DD-r2SCANH with spin-orbit coupling predicts that Ca2 Cd1 P2 in #36 has a calculated band gap of 2.2 eV. Measurements on Ca2 Cd1 P2 (Cmc21) find an optical gap of 1.98 eV (at an unstated temperature, by optical measurements).

r2SCAN+rVV10 gives PbSe2 in I4/mcm a theoretical density of 7.56 g/cm^3, an energy relative to competing phases of 31 meV/atom, an energy of cohesion of 3.25 eV per atom and a Fermi-level density of states of 0.01 per eV per atom.

PET-MAD, on structures that it relaxed and DFT didn't gives the (110) face of half-Heusler LiInGe (remark: on (110), nearest to Ge and Li) a dissociation barrier of adsorbed H$_{2}$O (MLIP, on MLIP-relaxed structures) of 0.63 eV, a transition-state energy E$_{TS}$ for dissociative adsorption of H$_{2}$O (ML force field for both relaxation and energies) of -0.18 eV and a co-adsorption energy of neighbouring H$_{2}$O fragments from a machine-learning interatomic potential at its own optimised geometries of -1.28 eV.

r2SCAN+rVV10 predicts that elpasolite Cs$_{2}$KVF$_{6}$ has an atomic volume of 18 Å^3/atom. Experimentally, it has a volume of 18.51 Å³/atom (diffraction).

r2SCAN+rVV10 gives K2AgCl3 in Imm2 a total magnetic moment per atom of 0.0 μB per atom.

r2SCAN+rVV10 gives O7 Tl2 W2 in #38 (remark: without LO-TO splitting) a highest Γ-point phonon frequency of 924 1/cm.

HSE06 gives I3 P12 Y1 in #2 a calculated band gap of 1.1 eV.

r2SCAN predicts that Ca1 O2 Tl2 in #166 has a total magnetic moment per atom of 0.0 μB per atom.

r2SCAN gives C2 Si2 Y3 in #65 an atomic volume of 19 Å^3/atom.

r2SCAN, from the optical spectrum predicts that Ba1 In2 Pt2 in #139 has a free-carrier plasma energy of 5.33 eV.

a calculation of effective masses (r2SCAN on HSE06's structure, without spin-orbit coupling) gives orthorhombic Ca$_{2}$Si a minimum eigenvalue of the hole effective-mass tensor of 0.24 m_0, a highest hole effective mass in any crystal direction of 2.08 m_0, a vertical energy spacing from the valence band edge to the next band below of 0.37 eV, a smallest splitting between the lowest and next conduction bands near the conduction band minimum of 0.62 eV, a smallest separation ΔE$_{min}$ to the next band for near-edge hole states of 0.27 eV and an energy separation between the CBM and the opposite-spin conduction band edge of 0.00 eV.

r2SCAN gives B2 Lu1 O6 Sc1 in #14 an effective mass of electrons of 2.57 m_0.

r2SCAN+rVV10 gives K1 Na1 Te1 in #62 an atomic volume of 33 Å^3/atom. Measurements on it find a volume of 33.78 Å³/atom (diffraction).

r2SCAN with independent particles and HSE06's gap, at long wavelengths predicts that Ba1 Cu4 O4 Sr1 in #119 has a static birefringence Δn (IPA) of 0.036 and a n(0) (IPA) of 2.23.

an independent-particle absorption spectrum (r2SCAN, shifted to HSE06's gap) predicts that ScTa2O2N3 in Cmcm has a Δn at 589 nm of 0.581, a refractive index n (λ = 589 nm) of 2.72 and a calculated blueshift of the optical absorption onset from the electronic band gap of 0.08 eV.

r2SCAN gives Al1 N1 in #225 a theoretical density of 4.14 g/cm^3 and an energy of cohesion of 5.65 eV per atom. Experimentally, Al1 N1 (P63mc) has a cohesive energy of 1113 kJ/mol (heats of formation). Experimentally, Al1 N1 (wurtzite, P63mc) has a density of 3.3 g/cm³ (298 K).

r2SCAN+D4, averaged at 300 K predicts that Bi1 Cl2 I4 Sb1 in #8 has an average effective mass of holes of 1.23 m_0.

r2SCAN+rVV10 predicts that As1 Ca1 Zr1 in #139 has an atomic volume of 23 Å^3/atom.

r2SCAN+rVV10 predicts that NaTlHPO3 in C2 has a total magnetic moment per atom of 0.0 μB per atom.

HSE06 gives inverse spinel Mg$_{2}$SnO$_{4}$ in #74 a calculated minimum vertical gap between the valence and conduction bands of 4.48 eV.

r2SCAN+rVV10 gives Au1 Lu1 O2 in #166 a total magnetic moment per atom of 0.0 μB per atom.

r2SCAN, averaged at 300 K predicts that γ-MnS in P63mc has an average effective mass of holes of 3.85 m_0.

r2SCAN gives Si2 Sn1 Y2 in #127 an enthalpy of formation of -0.7 eV per atom.

r2SCAN gives HfBe in Cmcm (remark: the magnetic order is undecided) a total magnetic moment per atom of 0.1 μB per atom.